* Cu4Li2S3 in C2/m: HSE06 theoretical Eg 0.96 eV
* cobalt blue (Al2CoO4): r²SCAN theoretical Eg 2.28 eV [observed: Al2CoO4 (Fd-3m): band gap 3.9 eV (powder, nanostructure, diffuse reflectance)]
* Sn7Ti3O20 in Cmmm: HSE06 theoretical Eg 3.32 eV
* Zn15RhO16 in Cm: r2SCANh theoretical Eg 1.44 eV
* Mg4Hg3PbSi8P16 in I-4: r2SCANh theoretical Eg 0.13 eV
* ZrK2O3 in Pnma: HSE06 theoretical Eg 5.38 eV
* Cu2SiTe3 in Cc: r2SCAN+rVV10 theoretical Eg 0.41 eV
* ReSbO6 in R-3: r²SCAN theoretical Eg 2.17 eV